Calculated properties

Task: estimate the LDA result for the (1 1 0) surface plane of ordered CoIn0.2Al0.8 [P4/mmm] (6.0 Å thin film).
Answer: near-Fermi-level density of states (DOS, window half-width ≈ 0.2 eV) 1.019 states/eV per atom

Q: What does BEEF-vdW give for a (110) film of PdCuZnAl (about 11 Å thick, with In for the outermost Al)?
A: The near-Fermi-level density of states (DOS, window half-width ≈ 0.2 eV) is 0.321 states/eV per atom.

Task: estimate the GGA-PBEsol result for the (1 0 0) surface plane of SmCoSb2 [P4/nmm] (8.6 Å thin film).
Answer: near-Fermi-level density of states (DOS, window half-width ≈ 0.2 eV) 2.617 states/eV per atom, spin polarisation of the electronic states near the Fermi level 87.12 % and highest spin magnetic moment among all atomic sites 5.617 Bohr magnetons

Q: What does GGA-PBEsol give for TaMo6 [R-3m]?
A: The near-Fermi-level density of states (DOS, window half-width ≈ 0.2 eV) is 0.508 states/eV per atom.

Q: What does r²SCAN give for TaNbSn [I4mm]?
A: The near-Fermi-level density of states (DOS, window half-width ≈ 0.2 eV) is 0.419 states/eV per atom and the avg. Fermi velocity v_F is 4.829 10⁵ m/s.

Task: estimate the GGA-PBEsol result for W2Mo [I4/mmm].
Answer: near-Fermi-level density of states (DOS, window half-width ≈ 0.2 eV) 0.510 states/eV per atom and avg. Fermi velocity v_F 7.263 10⁵ m/s

Q: What does HSE give for the (1 1 0) surface plane of HfAgCuIn [F-43m] (6.9 Å thin film)?
A: The near-Fermi-level density of states (DOS, window half-width ≈ 0.2 eV) is 0.530 states/eV per atom.

Q: What does optB88-vdW give for the (11-20) surface plane of Co3AgCu2 [P3m1] (6.4 Å thin film)?
A: The near-Fermi-level density of states (DOS, window half-width ≈ 0.2 eV) is 0.953 states/eV per atom, the spin polarisation of the electronic states near the Fermi level is -63.69 % and the highest spin magnetic moment among all atomic sites is 1.873 Bohr magnetons.

Q: What does GGA-PBEsol give for the (10-11) surface plane of TiCo6Sn6 [P6/mmm] (12.0 Å thin film)?
A: The near-Fermi-level density of states (DOS, window half-width ≈ 0.2 eV) is 1.009 states/eV per atom, the spin polarisation of the electronic states near the Fermi level is -17.14 % and the highest spin magnetic moment among all atomic sites is 1.042 Bohr magnetons.

Task: estimate the r²SCAN result for the (1 1 0) surface plane of Rh3Pd [P4/mmm] (3.8 Å thin film).
Answer: near-Fermi-level density of states (DOS, window half-width ≈ 0.2 eV) 2.285 states/eV per atom

Task: estimate the TM result for the (100) surface of SrPtAs [I41md] (12.8 Å film) (remark: doubtful).
Answer: near-Fermi-level density of states (DOS, window half-width ≈ 0.2 eV) 0.436 states/eV per atom

Q: What does r²SCAN give for the (11-20) surface of Sn4SbP2 [R-3m] (10.2 Å film)?
A: The near-Fermi-level density of states (DOS, window half-width ≈ 0.2 eV) is 0.318 states/eV per atom.

Q: What does HISS give for a (001) thin film of Pt3AgCu8 (roughly 13 Å in thickness, a {111} face of the cubic parent, outermost copper substituted with iridium) (remark: doubtful: the cells may differ in a second way, such as a distortion that only some of them made, so their differences needn't come from the stated change)?
A: The near-Fermi-level density of states (DOS, window half-width ≈ 0.2 eV) is 0.380 states/eV per atom.

Task: estimate the GGA-PBEsol result for Sc5Ru4Ga [P4/mmm].
Answer: near-Fermi-level density of states (DOS, window half-width ≈ 0.2 eV) 0.675 states/eV per atom

Task: estimate the LDA+SOC result for the (1 1 1) surface plane of RhIn2 [Fm-3m] (3.6 Å thin film) (remark: doubtful).
Answer: near-Fermi-level density of states (DOS, window half-width ≈ 0.2 eV) 0.635 states/eV per atom

Q: What does SG4 give for the (1 1 0) surface plane of ordered ZrIn0.5Al0.5 [Pmmm] (5.0 Å thin film)?
A: The near-Fermi-level density of states (DOS, window half-width ≈ 0.2 eV) is 1.312 states/eV per atom.

Q: What does GGA-PBEsol give for a (100) film of Zr4N5 (about 11 Å thick)?
A: The near-Fermi-level density of states (DOS, window half-width ≈ 0.2 eV) is 0.156 states/eV per atom.

Q: What does BEEF-vdW give for the (11-20) surface plane of CoPtGe4 [R-3m] (6.1 Å thin film)?
A: The near-Fermi-level density of states (DOS, window half-width ≈ 0.2 eV) is 0.636 states/eV per atom.

Q: What does OFR2 give for Ti2CoNi2Si4 [P3m1]?
A: The near-Fermi-level density of states (DOS, window half-width ≈ 0.2 eV) is 0.301 states/eV per atom.

Q: What does HSEsol give for the (100) surface of Pd8Au [I4/mmm] (4.1 Å film)?
A: The near-Fermi-level density of states (DOS, window half-width ≈ 0.2 eV) is 1.067 states/eV per atom.

Q: What does GGA-PBEsol give for the (100) surface of CeTiGe [P4/nmm] (4.0 Å film)?
A: The near-Fermi-level density of states (DOS, window half-width ≈ 0.2 eV) is 3.732 states/eV per atom, the spin polarisation of the electronic states near the Fermi level is 71.84 % and the highest spin magnetic moment among all atomic sites is 0.880 Bohr magnetons.

Task: estimate the HSE result for the (10-10) surface plane of HfPtGe [P-62m] (11.6 Å thin film).
Answer: near-Fermi-level density of states (DOS, window half-width ≈ 0.2 eV) 0.483 states/eV per atom

Q: What does GGA-PBEsol give for the (1 1 0) surface plane of Pd2B [Pnnm] (3.5 Å thin film)?
A: The near-Fermi-level density of states (DOS, window half-width ≈ 0.2 eV) is 0.461 states/eV per atom.

Q: What does GGA-PBEsol give for double perovskite Ba2YOsO6 (remark: not the ground state)?
A: The near-Fermi-level density of states (DOS, window half-width ≈ 0.2 eV) is 0.307 states/eV per atom, the spin polarisation of the electronic states near the Fermi level is 33.66 % and the highest spin magnetic moment among all atomic sites is 1.301 Bohr magnetons.
When it is measured, the ordered moment is 1.65 μB (cubic ordered double perovskite, for Os, 3.5 K, magnetic neutron powder diffraction).

Task: estimate the GGA-PBEsol result for the (11-20) surface plane of MoSiC2 [R3m] (9.3 Å thin film).
Answer: near-Fermi-level density of states (DOS, window half-width ≈ 0.2 eV) 0.464 states/eV per atom

Task: estimate the GGA-PBEsol result for the (11-20) surface plane of HfTaCN [P3m1] (9.3 Å thin film).
Answer: near-Fermi-level density of states (DOS, window half-width ≈ 0.2 eV) 0.491 states/eV per atom

Task: estimate the r2SCAN+SOC result for the (010) surface of Mo2Si3C5 [Imm2] (22.9 Å film).
Answer: near-Fermi-level density of states (DOS, window half-width ≈ 0.2 eV) 0.443 states/eV per atom

Task: estimate the GGA-PBEsol result for the (0 0 1) surface plane of Sr3AgIn [Cmcm] (5.6 Å thin film) (remark: doubtful).
Answer: near-Fermi-level density of states (DOS, window half-width ≈ 0.2 eV) 0.936 states/eV per atom

Task: estimate the r²SCAN result for K2RuCl4Br2 [I4/mmm].
Answer: near-Fermi-level density of states (DOS, window half-width ≈ 0.2 eV) 0.446 states/eV per atom, spin polarisation of the electronic states near the Fermi level -100 % and highest spin magnetic moment among all atomic sites 1.428 Bohr magnetons

Task: estimate the GGA-PBEsol result for the (0 0 1) surface plane of Pt5B2 [C2/c] (11.4 Å thin film).
Answer: near-Fermi-level density of states (DOS, window half-width ≈ 0.2 eV) 0.463 states/eV per atom

Q: What does r²SCAN give for the (1 0 0) surface plane of Pd3Cu7 [C2/m] (12.9 Å thin film)?
A: The near-Fermi-level density of states (DOS, window half-width ≈ 0.2 eV) is 0.288 states/eV per atom.

Task: estimate the GGA-PBEsol result for Fe3Co2Pd [P4/mmm].
Answer: near-Fermi-level density of states (DOS, window half-width ≈ 0.2 eV) 0.687 states/eV per atom, spin polarisation of the electronic states near the Fermi level -56.49 % and highest spin magnetic moment among all atomic sites 2.857 Bohr magnetons